Task: estimate the r2SCAN meta-GGA result for WGeV (I4mm, No. 107).
Answer: elastic constant C13 164.5 GPa, elastic constant C33 390.7 GPa, elastic constant C44 63.17 GPa, Poisson's ratio (Hill average) 0.338, longitudinal speed of sound in a polycrystal 5.269 km/s and transverse speed of sound in a polycrystal 2.605 km/s

Q: What does DFT (PBEsol) give for MoTaW2 (P4mm, No. 99)?
A: The elastic constant C13 is 183.1 GPa, the elastic constant C33 is 478.9 GPa, the elastic constant C44 is 116.6 GPa, the Drude plasma energy (mean over directions) is 7.288 eV, the Drude plasma energy (in the basal plane) is 7.274 eV and the Drude plasma energy (along c) is 7.315 eV.

Q: What does PBE+D3(BJ) give for ZnSiN2 (P3m1, No. 156)?
A: The elastic constant C13 is 84.01 GPa, the elastic constant C33 is 398.8 GPa, the elastic constant C44 is 69.22 GPa, the Poisson's ratio (Hill average) is 0.277, the longitudinal speed of sound in a polycrystal is 7.891 km/s and the transverse speed of sound in a polycrystal is 4.381 km/s.

Task: estimate the DFT (PBEsol) result for HfTiCN (P4/mmm, No. 123).
Answer: elastic constant C13 105.8 GPa, elastic constant C33 559.9 GPa, elastic constant C44 173.3 GPa, Drude plasma energy (mean over directions) 5.937 eV, Drude plasma energy (in the basal plane) 5.856 eV and Drude plasma energy (along c) 6.098 eV

Task: estimate the PBE+D3(BJ) result for β-CdH2O2.
Answer: elastic constant C13 22.66 GPa, elastic constant C33 54.48 GPa, elastic constant C44 17.57 GPa and Poisson's ratio (Hill average) 0.291

Task: estimate the r2SCAN meta-GGA result for HfNbB2 (R-3m, No. 166).
Answer: elastic constant C13 144.1 GPa, elastic constant C33 328.1 GPa, elastic constant C44 161.3 GPa, Drude plasma energy (mean over directions) 6.218 eV, Drude plasma energy (in the basal plane) 6.282 eV and Drude plasma energy (along c) 6.088 eV

Q: What does DFT (PBEsol) give for NiAs-type ScTe (P63/mmc)?
A: The elastic constant C13 is 66.76 GPa, the elastic constant C33 is 109.6 GPa, the elastic constant C44 is 68.67 GPa, the Drude plasma energy (mean over directions) is 3.223 eV, the Drude plasma energy (in the basal plane) is 2.930 eV and the Drude plasma energy (along c) is 3.741 eV.

Task: estimate the DFT (PBEsol) result for α-GeTe (R3m, No. 160).
Answer: elastic constant C13 25.97 GPa, elastic constant C33 56.84 GPa, elastic constant C44 41.55 GPa, Poisson's ratio (Hill average) 0.198, longitudinal speed of sound in a polycrystal 3.741 km/s and transverse speed of sound in a polycrystal 2.296 km/s
In the lab, it shows a Poisson's ratio of 0.27 (resonant ultrasound spectroscopy at room temperature), a longitudinal speed of sound of 3.384 km/s (rhombohedral, ceramic, 300 K, ultrasonic flaw detector) and a transverse speed of sound of 1.8 km/s (polycrystal, resonant ultrasound spectroscopy).